Calculated properties

r²SCAN run on Mg-Cu-Ga compound Mg2Cu3Ga4 (Fmmm) finished: unscreened Drude plasma energy = 5.94 eV, minimum unscreened plasma energy over polarizations = 5.72 eV, position of the lowest plasmon resonance = 14.22 eV, −ε′/ε″ (633 nm) = 0.64, solar absorptance of an opaque sample = 26 %, daylight transmittance of a 10 nm film = 12 %
r²SCAN+U run on lithium silver chromium chloride Li4AgCrCl8 (Cmmm) finished: volume per atom = 19.8 Å^3/atom
r²SCAN run on cesium potassium molybdenum oxide CsKMo3O10 (P-1) finished: number of 5p electrons per cesium atom in filled states = 6.0, band center ε_5p − E_VBM of occupied Cs states = -5.42 eV, number of 3p electrons per potassium atom in filled states = 6.0, band center ε_3p − E_VBM of occupied K states = -10.65 eV, number of 4d electrons per molybdenum atom in filled states = 3.4, band center ε_4d − E_VBM of occupied Mo states = -3.56 eV
HSE06 run on rubidium cobalt iron chloride RbCoFeCl6 (C2) finished: largest sphere-integrated Fe moment magnitude = 4.12 Bohr magnetons, largest sphere-integrated Co moment magnitude = 2.69 Bohr magnetons, largest sphere-integrated Cl moment magnitude = 0.14 Bohr magnetons
r²SCAN+rVV10 run on SrICl (P21/m) finished: energy separation ΔE to the next valence band = 0.06 eV
r²SCAN run on Fe-Zn compound FeZn3 (Pm-3m) finished: electronic DOS at the Fermi energy = 0.35 per eV per atom
r²SCAN run on LuRb3Sb2O6 (P-3m1) finished: average volume of rubidium atoms by Bader partitioning = 24.8 Å3, average volume of lutetium atoms by Bader partitioning = 12.0 Å3, average volume of antimony atoms by Bader partitioning = 27.1 Å3, average volume of oxygen atoms by Bader partitioning = 16.1 Å3
r²SCAN run on Ca4PtBi (C2/c) finished: L* (CIELAB colour) = 66, a* coordinate in CIELAB color space = -1, CIELAB b* = -1, chroma C* = 2
r²SCAN run on Ni6SiB2 (Immm) finished: L* (CIELAB colour) = 80, a* coordinate in CIELAB color space = 0.00, CIELAB b* = 5, chroma C* = 5
r²SCAN run on yttrium aluminum nitride Y3AlN (Pm-3m) (remark: metallic, and in good metals electrons carry most of the heat) finished: electronic contribution to the thermal conductivity at 300 K (Wiedemann–Franz law) = 29 W m-1 K-1, B/G = 1.30, speed of longitudinal sound waves = 6.34 km/s, transverse sound velocity = 3.91 km/s, mean sound velocity v_m = 4.31 km/s, T_D = 460 K, minimum lattice thermal conductivity κ_min = 1.0 W m-1 K-1
r²SCAN run on magnesium cobalt iridium carbide MgCo2IrC (P4/mmm) finished: magnitude of the Co quadrupole coupling constant = 30.2 MHz, frequency of the uppermost Co NQR line = 6.08 MHz, V_zz at the C nucleus = -0.85 ×10²¹ V/m², EFG asymmetry parameter η at the C site = 0.00
r²SCAN run on NiAs-type manganese monoarsenide finished: shear modulus G = 44.5 GPa, Young modulus = 110 GPa, negative ratio of transverse to axial strain = 0.24, ρ_calc = 6.21 g/cm^3, K = 69.2 GPa, universal elastic anisotropy (A_U) = 0.34 [observed: density 6.3 g/cm³, bulk modulus 28.8 GPa (single crystal, Reuss value from compliances measured by Dörfler and Bärner)]